ZrTi2SnN (Cmcm, #63); r2SCAN; E_form -1.07 eV per atom
GaSiO3 (I4_1/a, #88); r2SCAN0; magnetic moment per atom 0.00 μB/atom
PbCrO(BO3) (Pnma, #62); r2SCAN+U; maximum on-site magnetic moment 2.40 Bohr magnetons; magnetization 0.00 T; E(lowest non-FM order) − E(FM) -1 meV per magnetic atom
Mg3TeO6 (R-3); G₀W₀@r2SCAN (with r2SCAN's spin-orbit coupling added); calculated lowest direct G₀W₀ quasiparticle gap including SOC 6.72 eV; calculated Eg,dir − Eg (G0W0+SOC) 0.23 eV
MAX-phase Nb2GaC; r2SCAN; lowest principal value of ρe-ph at room temperature from r2SCAN with any correction for spin-orbit interaction 18.62 uOhm cm
Ti2ZnC (P6_3/mmc, #194); r2SCAN; cell volume per atom 13.7 Å³ per atom
Hf3Al3C (Fd-3m, #227), (110) facet; r2SCAN; γ_surf 1.98 J/m2
HfNb2C3 (P-3m1, #164); r2SCAN; mass per unit volume 9.52 g/cm^3; decomposition energy ΔEd (compound minus competing phases) -3 meV per atom; cohesive energy per atom 7.81 eV per atom; DOS at the Fermi level 0.26 per eV per atom
wurtzite-derived Zn2PN3; G0W0 with the Wannier-Mott model (from r2SCAN) (remark: estimated for the indirect exciton, with the direct one at 5.10 eV, and with the binding by the Wannier-Mott model); calculated optical gap E_opt from G_0W_0 plus the Bethe-Salpeter equation 4.28 eV; vs experiment: band gap = 3.7 eV (powder, diffuse reflectance)
BaMgCrF7 (P2_1/c, #14), temperature: 300; Boltzmann equation in PET-OMat, on a structure that the potential relaxed and DFT didn't (remark: without scattering by spins); average κL at room temperature (MLIP, BTE) 1.46 W/m·K; highest principal lattice thermal conductivity at room temperature from the Peierls–Boltzmann equation with a machine-learned force field 1.69 W/m·K; smallest principal value of the MLIP-based BTE lattice thermal conductivity tensor at room temperature 1.33 W/m·K; MLIP-based Boltzmann-transport lattice thermal conductivity anisotropy (highest/lowest direction) at room temperature 1.27; isotopically pure mean κL at room temperature (MLIP, BTE) 1.47 W/m·K; a-axis lattice thermal conductivity at room temperature (BTE, machine-learned potential) 1.35 W/m·K
Zr6ON2 (Pnnm, #58), (120) facet; r2SCAN; γ_surf 1.82 J/m2
Ba2PbO3 (P2_1/c, #14), wavelength: 355, thickness: 2000, diameter: 50, bias: 3, gap: HSE06, bands: semilocal, electron mobility: 6, hole mobility: 1; a device simulation on DFT inputs (remark: with an input set by hand); electron mobility in the photodiode 6.0 cm2/V·s; mobility μp of holes in the photodiode material 1.0 cm2/V·s